Computed values

formula, symmetry, theory, remark, result, observed
VO(AsO₄), Pnma, HSE06 hybrid DFT, -, theoretical minimum direct band gap 3.59 eV; theoretical SOC-corrected band gap 3.59 eV, -
SrGaAlSiO₆, P2₁/c, HSE06 hybrid DFT, -, theoretical minimum direct band gap 5.97 eV; theoretical SOC-corrected band gap 5.97 eV, -
Zn₂NiRe₂TeO₁₄, P3̄, HSE06 hybrid DFT, -, theoretical minimum direct band gap 2.67 eV; theoretical SOC-corrected band gap 2.67 eV, -
ScRhZrRuTe₂, R3m, DFT (PBEsol), -, theoretical minimum direct band gap 0.85 eV, -
Sr₃Ga₃Ge₂TaO₁₄, P321, HSE06 hybrid DFT, -, theoretical minimum direct band gap 5.45 eV; theoretical SOC-corrected band gap 5.37 eV; mass per unit volume 5.41 g cm⁻³; formation energy with respect to competing phases -12 meV/atom, -
Mg₃ZnS₄, Pmn2₁, HSE06 hybrid DFT, -, theoretical minimum direct band gap 4.25 eV, -
K₃NaCaCl₆, R3̄c, r2SCAN meta-GGA, -, theoretical minimum direct band gap 5.95 eV, -
double perovskite Ba₂CdTeO₆, -, HSE06 hybrid DFT, -, theoretical minimum direct band gap 2.87 eV; theoretical SOC-corrected band gap 2.87 eV, "Ba2CdTeO6 (I4/m): band gap 3.3 eV (powder, diffuse reflectance)"
Ag₁₀AuTc(PO₄)₄, I4̄, HSE06 hybrid DFT, -, theoretical minimum direct band gap 1.74 eV, -
Bi₃IrO₆, Ia3̄, HSE06 hybrid DFT, -, theoretical minimum direct band gap 1.26 eV; theoretical SOC-corrected band gap 1.33 eV; mass per unit volume 9.60 g cm⁻³; formation energy with respect to competing phases 182 meV/atom, -
ScH2Cl, P-3m1, r2SCAN meta-GGA, -, theoretical minimum direct band gap 0.46 eV, -
double perovskite La₂MgTiO₆, -, HSE06 hybrid DFT, -, theoretical minimum direct band gap 4.94 eV, -
Pr₂TeSe₂, I4̄2d, HSE06 hybrid DFT, 4f levels left out, theoretical minimum direct band gap 1.87 eV, -
chalcopyrite ZnSiSb₂, -, HSE06 hybrid DFT, -, theoretical minimum direct band gap 1.30 eV; theoretical SOC-corrected band gap 0.95 eV, -
Ag3VO4, P-43n, r²SCAN+U, -, theoretical minimum direct band gap 1.24 eV, -
BaLa₂ZnTe₅, I4/mcm, HSE06 hybrid DFT, -, theoretical minimum direct band gap 0.75 eV, -
Y₃TcO₇, C222₁, HSE06 hybrid DFT, -, theoretical minimum direct band gap 1.99 eV, -
Cr₃SbO₆, P2/c, r²SCAN+U, -, theoretical minimum direct band gap 2.19 eV, -
ZnBeO₂, I4̄2d, r2SCAN meta-GGA, -, theoretical minimum direct band gap 3.35 eV, -
Gd4Bi2O9, I4/m, HSE06 hybrid DFT, -, theoretical minimum direct band gap 3.66 eV, -
Ca₃Cd(O₂)₄, P2, HSE06 hybrid DFT, -, theoretical minimum direct band gap 4.48 eV; theoretical SOC-corrected band gap 4.38 eV, -
LiZn3InS5, C2, HSE06 hybrid DFT, -, theoretical minimum direct band gap 2.88 eV; theoretical SOC-corrected band gap 2.87 eV, -
Cd₄Se₃S, I4̄2m, HSE06 hybrid DFT, -, theoretical minimum direct band gap 1.61 eV; theoretical SOC-corrected band gap 1.50 eV, -
DyOCl, P4/nmm, r2SCAN meta-GGA, 4f levels left out, theoretical minimum direct band gap 5.63 eV, -
Na₂Li₄SbAs, I4₁/amd, HSE06 hybrid DFT, -, theoretical minimum direct band gap 1.48 eV; theoretical SOC-corrected band gap 1.29 eV; mass per unit volume 3.12 g cm⁻³; formation energy with respect to competing phases 32 meV/atom, -
KSr₂YTe₄, Cmmm, HSE06 hybrid DFT, -, theoretical minimum direct band gap 2.19 eV; theoretical SOC-corrected band gap 1.92 eV, -
SrAg₂SiS₄, I222, r²SCAN+rVV10, -, theoretical minimum direct band gap 1.48 eV, -
K₃LaIrO₆, R3̄c, DFT (PBEsol), -, theoretical minimum direct band gap 0.54 eV, -
As₂Se₃, P2₁/c, HSE06+D3, -, theoretical minimum direct band gap 1.92 eV; theoretical SOC-corrected band gap 1.68 eV; mass per unit volume 5.42 g cm⁻³; formation energy with respect to competing phases -35 meV/atom, "optical gap 2.0 eV (monoclinic, single crystal, 10 K, direct-transition fit to absorption edge), density 4.85 g/cm³ (monoclinic, single crystal, 293 K); As2Se3 (phase not stated): smallest direct gap 2.0 eV (single crystal, 300 K, optical absorption)"
AgGe(NH₃)I₃, Cc, HSE06 hybrid DFT, -, theoretical minimum direct band gap 2.15 eV; mass per unit volume 3.85 g cm⁻³; formation energy with respect to competing phases 50 meV/atom, -
InAl2Te3, C2/m, HSE06+D3, -, theoretical minimum direct band gap 1.71 eV; mass per unit volume 4.93 g cm⁻³, -
LaMn₃(IO₃)(SeO₃)₇, P1, HSE06 hybrid DFT, -, theoretical minimum direct band gap 2.49 eV; mass per unit volume 3.85 g cm⁻³; formation energy with respect to competing phases 56 meV/atom, -